Computed values

rhombohedral CrRuIrGa (R3m)
functional: HSEsol
largest on-site spin moment: 2.645 μB

orthorhombic FrKMnF5 (Pmmm), +1.8% shear strain between [001] and [100]
functional: DFT (r2SCAN)
magnetization M: 0.0 Bohr magnetons per atom

Ta3Mo2CN4 (P3m1)
functional: DFT (r2SCAN)
near-Fermi-level density of states (DOS, window half-width ≈ 0.2 eV): 0.216 states/eV per atom
modulus of rigidity (Hill average): 235.7 GPa
modulus of elasticity (Hill average): 579.6 GPa
second-order elastic constant C11: 662.5 GPa
second-order elastic constant C12: 195.3 GPa
second-order elastic constant C13: 170.2 GPa

monoclinic ordered SiS0.5Se1.5 (C2/m), C2/m order with 50% unlike pairs
functional: rVV10
calculated VBM–CBM gap: 1.5 eV

monoclinic In2AlTeSe2 (Cm), -3% biaxial strain in the (001) plane
functional: HSE06+D3
V/N: 29 Å^3/atom

trigonal CaSn2S3 (P-3m1)
functional: DFT (PBEsol)
second-order elastic constant C13: 47.41 GPa
second-order elastic constant C33: 94.13 GPa
second-order elastic constant C44: 49.73 GPa
Poisson's ratio from the Hill-averaged bulk and shear moduli: 0.269
polycrystalline longitudinal elastic wave velocity v_l: 4.930 km/s
shear sound speed (polycrystalline): 2.773 km/s

orthorhombic Cu2ZnSiS2Se2 (Fmm2), at 8 GPa
functional: hybrid DFT (HSE06)
longest Zn bond length in the first coordination shell: 2.397 angstrom
ΔV/V: -8.432 %

orthorhombic NiAu2 (Cmmm)
functional: SCAN
near-Fermi-level density of states (DOS, window half-width ≈ 0.2 eV): 0.958 states/eV per atom

tetragonal AlW4 (I4/m)
functional: WC
near-Fermi-level density of states (DOS, window half-width ≈ 0.2 eV): 0.491 states/eV per atom

trirutile nickel tantalate
functional: DFT (r2SCAN)
V/N: 11 Å^3/atom
experimental value: volume 11.33 Å³/atom (diffraction)

W2CrSe4Te2 (P3m1), +1.5% biaxial strain in the (0001) plane
functional: r2SCAN+rVV10
ε_⊥ (normal to the (0001) plane): -0.582 %

CsCl-type TiRu
functional: TPSS
near-Fermi-level density of states (DOS, window half-width ≈ 0.2 eV): 0.263 states/eV per atom
average band velocity magnitude at E_F: 6.831 10⁵ m/s

cubic Mn6FeGaN2 (Fm-3m)
functional: DFT (r2SCAN)
near-Fermi-level density of states (DOS, window half-width ≈ 0.2 eV): 0.562 states/eV per atom
spin polarisation of the electronic states near the Fermi level: -42.53 %
largest on-site spin moment: 3.350 μB

CoCu4Al2 (I4mm)
functional: optB86b-vdW
magnetization M: 0.2 Bohr magnetons per atom

monoclinic K2PdHg2Cl8 (C2/m), +1.5% biaxial strain in the (100) plane
functional: GLLB-SC
remark: doubtful
electron effective mass m*: 2.51 m0

trigonal NbReSTe3 (P3m1)
functional: r2SCAN+SOC
near-Fermi-level density of states (DOS, window half-width ≈ 0.2 eV): 0.863 states/eV per atom